Calculated properties

AgHg2InSe4 (I-42m, No. 121) / r2SCAN+rVV10 / V/N: 28.3 Å³ per atom
Ba2AgO2Cl2 (I4/mmm, No. 139) / r2SCAN+rVV10 / V/N: 21.0 Å³ per atom
Zr5Hg2In (I4/mmm, No. 139) / DFT-r2SCAN / V/N: 21.8 Å³ per atom
gamma-lithium metaborate / DFT-HSE06 / V/N: 7.1 Å³ per atom; vs experimental value: LiBO2 (P21/c): volume 9.26 Å³/atom (diffraction)